## SrIrCuZn (R3m)
r²SCAN results
average volume per atom: 21 Å³/atom

## H$_2$O (#36)
r2SCAN+rVV10 results
average volume per atom: 10 Å³/atom
lab value: volume 10.72 Å³/atom (diffraction)

## HfInScZr (#129)
r²SCAN results
average volume per atom: 22 Å³/atom

## CeK$_2$O$_{15}$Ta$_5$ (#127)
r2SCAN+U results
average volume per atom: 14 Å³/atom

## Ga2HfBr4Cl2 (C2/m)
r2SCAN+rVV10 results
average volume per atom: 30 Å³/atom

## GdO$_6$SbTi (#149)
r²SCAN results
average volume per atom: 13 Å³/atom

## MoPd$_6$Sn (#123)
r²SCAN results
average volume per atom: 16 Å³/atom

## GaSi$_5$Sr$_4$Zn$_2$ (#187)
r²SCAN results
average volume per atom: 24 Å³/atom

## GaNdPt (#62)
r²SCAN results
average volume per atom: 21 Å³/atom

## Hf$_3$Rh$_3$Ti$_2$ (#193)
r²SCAN results
average volume per atom: 17 Å³/atom

## Ag$_2$Ba$_2$In (#127)
r²SCAN results
average volume per atom: 33 Å³/atom

## Ba2NiOsO6 (P-3m1)
r2SCAN+U results
average volume per atom: 13 Å³/atom
lab value: volume 13.36 Å³/atom (diffraction)